Q: What does PBEsol give for Bi substituting for Sn (next to 4 In, 6 Mg and 2 Sn) in Mg3In2Sn3 [P-1] (1 in 12)?
A: The density of states within about 0.4 eV of the Fermi energy is 0.425 states/eV per atom.

Q: What does SCAN+rVV10 give for gold incorporated on the niobium sublattice (Au_Nb) in Nb2C [P-3m1, No. 164] (1 in 18)?
A: The density of states within about 0.4 eV of the Fermi energy is 0.380 states/eV per atom.

Q: What does r2SCAN give for a neutral phosphorus-on-rhodium antisite defect (P_Rh) (4-fold site) in Rh2LaP2 [I4/mmm, No. 139] (30-atom cell, from the pure elements)?
A: The formation enthalpy is 1.70 eV.

Q: What does r2SCAN give for a neutral Ce vacancy in CeRu2Ge2 [I4/mmm] (25-atom cell)?
A: The density of states within about 0.4 eV of the Fermi energy is 0.937 states/eV per atom, the spin polarisation near the Fermi level is 42.75 %, the total spin moment ms of the cell is 3.247 μB and the largest on-site spin moment is 0.778 μB.

Q: What does HSE06 give for the (010) surface of GeSiN2O [Cc] (5.6 Å film)?
A: The surface energy γ is 1.98 J/m^2.

Q: What does MACE-MPA-0 (machine-learned potential) give for chlorine incorporated on the boron sublattice (Cl_B) in NiB [C2/c, No. 15] (1 in 16)?
A: The substitution energy E_sub is 4.81 eV.

Task: estimate the HSE06 result for rhenium incorporated on the silicon sublattice (Re_Si) (4-fold site) in BaSi4O9 [P-6c2, No. 188] (1 in 8).
Answer: substitution energy E_sub 6.69 eV

Q: What does PBEsol give for Ba2PdAuAl4 [Amm2]?
A: The density of states within about 0.4 eV of the Fermi energy is 0.516 states/eV per atom.

In the lab, bulk CdI2 (phase not stated) shows a band gap of 3.48 eV.
Task: estimate the HSE06+D3 result for a nanosheet of CdI2 [R-3m, No. 166] (2 layers).
Answer: calculated VBM–CBM gap 3.38 eV

Task: estimate the PBEsol result for Sc3S2 [R-3c, No. 167].
Answer: bulk modulus B0 94 GPa

Task: estimate the mBEEF result for MnSr2Te2F2 [P-4m2, No. 115].
Answer: calculated maximum bandgap in the neighbourhood of the Fermi energy 1.934 eV and calculated HOMO-LUMO gap 1.934 eV

Q: What does r²SCAN+D3(BJ)-ATM+SOC give for the (101) surface of Nb2Pt [I4/mcm] (8.0 Å film) (remark: doubtful: it includes the strain energy of another functional's geometry)?
A: The surface energy γ is 2.74 J/m^2.

Task: estimate the PET-OMat-S (machine-learned potential) result for NiYF5 [C2/c, No. 15] (remark: not the ground state).
Answer: minimum optical phonon frequency ω_min at the Γ point (imaginary modes negative) -52.61 cm-1

Q: What does HSE06 give for tantalum incorporated on the vanadium sublattice (Ta_V) (site 1 of 7) in MnV15 [Cmmm, No. 65] (1 in 30) (remark: doubtful: it relaxed to a cell whose proportions differ from the given one's by over 8%)?
A: The density of states within about 0.4 eV of the Fermi energy is 0.988 states/eV per atom.

Task: estimate the PBEsol result for RbGaP [C2/m].
Answer: direction-averaged hole mass mh (harmonic mean) 0.409 m_0, G_VRH 20.27 GPa, Hill-averaged Young's modulus 49.47 GPa, Hill-averaged Poisson ratio 0.221 and longitudinal sound speed in the polycrystalline material 3.688 km s⁻¹

Q: What does r2SCAN give for titanium incorporated on the gallium sublattice (Ti_Ga) in GaZn2LiSe4 [I-42m, No. 121] (1 in 4)?
A: The total spin moment ms of the cell is 1 μB and the largest on-site spin moment is 0.864 μB.

Task: estimate the TM result for Al substituting for B in BaIr2BP [I4mm] (1 in 5).
Answer: density of states within about 0.4 eV of the Fermi energy 0.285 states/eV per atom

Task: estimate the DD-RSH-CAM result for a neutral sulfur vacancy defect (Vac_S) (5-fold site) in MnLa4OS6 [P6_3mc, No. 186] (24-atom cell) (remark: not the ground state).
Answer: calculated HOMO-LUMO gap 0.919 eV, total spin moment ms of the cell 10 μB and largest on-site spin moment 4.654 μB

In experiments on Al0.6Ga0.4N (alloy, wurtzite, P63mc), the band gap is 4.72 eV (film, 295 K, optical transmission).
Task: estimate the BLYP result for the (110) surface of Ga2Al3N5 [I4/mmm] (8.2 Å film).
Answer: calculated VBM–CBM gap 1.62 eV

Task: estimate the PBEsol result for a (11-20) slab of Ni3Co [R-3m, No. 166] (6.1 Å film).
Answer: surface energy γ 2.78 J/m^2

Task: estimate the r2SCAN result for niobium incorporated on the copper sublattice (Nb_Cu) (site 1 of 2) in enargite-type Cu3PSe4 (1 in 12).
Answer: unit-cell edge length a 7.771 Å, lattice parameter b 6.636 Å, c-axis lattice parameter 6.571 Å, avg. dopant–NN distance (4 neighbors) 2.440 Å and change in average atomic volume 3.813 %

Q: What does HSE06 give for Ca4Ir4Ga2SiGe [I4mm]?
A: The calculated VBM–CBM gap is 0.00 eV.

Q: What does r2SCAN give for a (10-10) slab of GaNi4Zr2Sb [P-3m1, No. 164] (3.6 Å film)?
A: The calculated VBM–CBM gap is 0.00 eV.

Task: estimate the r2SCAN result for a (100) slab of Ga3PAs2 [C2, No. 5] (17.8 Å film).
Answer: electron affinity (EA) 4.06 eV